Calculated properties

V5Ga3 (I4/mcm) | DFT-PBE | net magnetization 0.00 μB per atom
Gd$_2$ZnAl$_3$ (P6$_3$/mmc) | DFT-PBE | maximum magnetic moment on an individual atom 7.11 Bohr magnetons | magnetization 0.00 T | absolute spin polarisation at the Fermi level 0.0 % | E(lowest non-FM order) − E(FM) -2 meV per magnetic atom
BiMnTaO$_6$ (P312) | DFT-r2SCAN | cell volume per atom 12.6 A^3/atom
TlAlSCl$_2$ (Pnma) | DFT-r2SCAN | E$_f$ -1.37 eV/atom
AcBiTe (I4/mmm) | DFT-r2SCAN | mass density 8.73 g/cc | signed distance to the hull of all other phases (positive above) 13 meV/atom | atomisation energy per atom 4.12 eV/atom | total DOS at the Fermi energy 0.07 per eV per atom
hafnium molybdate (HfMo$_2$O$_8$) (P-3m1) | r2SCAN+D4 | mass density 4.71 g/cc
Mn$_3$Se$_2$S (P-62m) | DFT-HSE06 | theoretical E$_g$ (direct) 2.72 eV
Sr$_3$SnSe$_4$ (P4/mmm) | r2SCAN+rVV10 | shear modulus of elasticity 29 GPa | Young's modulus 73 GPa
RbLiHfO3 (C2/m) | r2SCANh | theoretical electronic band gap 5.16 eV
CsFeSeO$_4$ (C2) | DFT-PBE | net magnetization 0.00 μB per atom
Ni$_2$AuSn$_4$ (R-3m) | DFT-r2SCAN | compression modulus 101 GPa
Li₂RuSbO₆ (Pnn2, #34) | DFT-r2SCAN | mass density 5.23 g/cc | signed distance to the hull of all other phases (positive above) 17 meV/atom | atomisation energy per atom 4.55 eV/atom
Si$_2$OF$_6$ (R-3) | DFT-r2SCAN | net magnetization 0.00 μB per atom
YCl3 (P63/m) | vdW-DF-cx | cell volume per atom 23.1 A^3/atom [observed: YCl3 (C2/m): volume 31.05 Å³/atom (diffraction)]
Mg2NbN3 (Cmc21) | DFT-r2SCAN | cell volume per atom 13.2 A^3/atom
SrEuHf$_2$O$_6$ (Cmmm) | DFT-r2SCAN (remark: the magnetic order is undecided) | maximum magnetic moment on an individual atom 6.79 Bohr magnetons | magnetization 0.00 T | E(lowest non-FM order) − E(FM) -1 meV per magnetic atom
chromium(III) arsenite (CrAsO$_3$) (Pnma) | DFT-r2SCAN | cell volume per atom 10.5 A^3/atom
CsLiGa2Br6 (R3) | r2SCAN+rVV10 | theoretical electronic band gap 3.08 eV
Sr$_3$Cu$_2$O$_7$ (I4/mmm) | DFT-r2SCAN | cell volume per atom 12.2 A^3/atom
Li$_3$Sc$_3$Pt$_2$Sn$_3$ (Imm2) | DFT-r2SCAN | mass density 7.54 g/cc | atomisation energy per atom 4.24 eV/atom | total DOS at the Fermi energy 0.202 per eV per atom
Ru$_2$TiSb (I4/mmm) | DFT-r2SCAN | net magnetization 0.25 μB per atom
CsMg$_3$HgBi$_3$ (Pmm2) | r2SCAN+rVV10 | net magnetization 0.00 μB per atom
FeCo6Cu (Fm-3m) | DFT-r2SCAN | cell volume per atom 11.1 A^3/atom
Li$_4$SbO$_5$ (P-1) | a learned potential, on a structure that the potential relaxed and DFT didn't | equilibrium volume V$_0$ from ML force field relaxation only (no DFT relaxation) 9.07 A^3/atom | MLIP formation energy (MLIP-relaxed structure, no DFT relaxation) -1.951 eV/atom | energy relative to competing phases from a machine-learning potential, on a geometry optimized with the potential but not with DFT 79 meV/atom